With DFT-PBE, we obtain for orthorhombic Ti2WZrSi4 (space group Pmm2) a density of states within about 0.2 eV of the Fermi energy of 0.582 states/eV per atom.

With SevenNet-0 (machine-learned potential), we obtain for trigonal Ni3Co5Fe2 (space group P3m1) a C44 of 38.46 GPa, a Voigt-Reuss-Hill Poisson ratio ν_VRH of 0.330, a longitudinal wave speed cL in a polycrystal of 5.336 km/s, a polycrystalline transverse sound velocity of 2.688 km/s and a Debye temperature from elastic wave velocities of 409.7 K.

With PBE+D3(BJ), we obtain for 2H-WSe2 (space group P63/mmc) (-0.5% biaxial strain in the (0001) plane) (remark: without LO-TO splitting) a highest phonon wavenumber at q = 0 (without LO–TO splitting) of 307 1/cm. In experiments on unstrained WSe2 (P63/mmc), the highest zone-centre phonon is 310 cm⁻¹ (resonant Raman scattering).

With vdW-DF, we obtain for rhombohedral GaInNAs (space group R3m) an E_form of 0.11 eV per atom.

Calculations on beta-Si3N4 (space group P63/m) with PBEsol+D3 (remark: doubtful: it includes the strain energy of another functional's geometry) yield an E_form of -1.44 eV per atom. In the lab, it shows a formation enthalpy of -828 kJ/mol (powder, 298.15 K, fluorine combustion calorimetry).

With SevenNet-l3i5 (machine-learned potential), we obtain for tetragonal TiZrPb2O6 (space group P4/mmm) (remark: without LO-TO splitting) a highest phonon wavenumber at q = 0 (without LO–TO splitting) of 720 1/cm.

Calculations on Mg2SSe (space group P-4m2) (-0.8% uniaxial strain along [001]) with PBE0 yield a calculated min. direct gap of 4.535 eV.

With DFT-PBE, we obtain for tetragonal Mo2VAs (space group I-42m) a largest single-site spin moment (m_max) of 0.000 Bohr magnetons.

Calculations on orthorhombic TiZrBa2O6 (space group Pmm2) with DFT-r2SCAN yield a me* of 1.85 m₀.

With DFT-PBE, we obtain for orthorhombic tridymite (SiO2) (space group C2221) (+3% biaxial strain in the (100) plane, other dimensions held) an average nearest-neighbor distance of 1.625 Å, a distance from silicon to the closest atom in its first coordination shell of 1.623 Å and a longest center-to-vertex distance in the Si coordination polyhedron of 1.632 Å.

With DFT-PBE, we obtain for monoclinic ordered NiGe0.5Si0.5 (space group P21/m) (at 8 GPa) a calculated bandgap energy of 0.00 eV.

With HSE06@PBE, we obtain for an isolated sheet of BiNaCl4 (+1% biaxial strain in its plane) an IP of 8.14 eV.

Calculations on orthorhombic Bi2Se3 (space group Pnma) (at 6 GPa) with DFT (LDA) yield a longest center-to-vertex distance in the Bi coordination polyhedron of 3.135 Å and a volumetric strain of -9.472 %.

Calculations on orthorhombic ordered InTe0.5S0.5 (space group Fmmm) (+0.8% uniaxial strain along [001]) with DFT-PBEsol yield an energy relative to the unstrained structure of 0.087 meV/atom and a uniaxial stress σ (positive in tension) of 0.303 GPa.

With GFN1-xTB (tight binding), we obtain for InAl4P3As2 (space group R3m) (+2.4% biaxial strain in the (0001) plane) an energy relative to the unstrained structure of 10.21 meV/atom and a ⟨σ∥⟩ (tension positive) of 2.946 GPa.

With DFT (LDA), we obtain for rhombohedral TaTiN2 (space group R-3m) (remark: doubtful: it includes the strain energy of another functional's geometry) an E_form of -1.76 eV per atom.

With PET-MAD-S 1.6 (machine-learned potential), we obtain for B20 RuSi (+3% biaxial strain in the (001) plane, other dimensions held) (remark: without LO-TO splitting) a highest phonon wavenumber at q = 0 (without LO–TO splitting) of 383 1/cm.

With DFT-PBE, we obtain for tetragonal Fe2As a net spin moment of 1.10 μ_B/atom.

With DFT-PBEsol, we obtain for o-Ni4B3 (-1.6% biaxial strain in the (010) plane) a longest center-to-vertex distance in the B coordination polyhedron of 2.318 Å and an out-of-plane strain ε⊥ for the (010) orientation of 1.912 %.

Calculations on cubic Fe2HfC (space group Fm-3m) with DFT-PBEsol yield a cell volume per atom of 10.8 A^3/atom.

Calculations on tetragonal ordered ZnS0.8Te0.2 (space group I-4m2) (-4.5% biaxial strain in the (001) plane, other dimensions held) with SevenNet-l3i5 (machine-learned potential) yield an energy relative to the unstrained structure of 42.10 meV/atom and a ⟨σ∥⟩ (tension positive) of -7.538 GPa.

Calculations on HgZnTe2 (space group P3m1) with Stillinger-Weber (force field) yield a cell volume per atom of 30.9 A^3/atom.

With DFT-PBE, we obtain for orthorhombic NbTaS5 (space group Imma) (remark: doubtful: the average over energy may be far from the value at the Fermi level itself, and can even change the other way) a density of states within about 0.4 eV of the Fermi energy of 0.419 states/eV per atom.

Calculations on cementite-type Ni3C (+1.2% uniaxial strain along [001]) with DFT-r2SCAN yield a longest center-to-vertex distance in the Ni coordination polyhedron of 1.974 Å and a mean transverse normal strain of -0.416 %.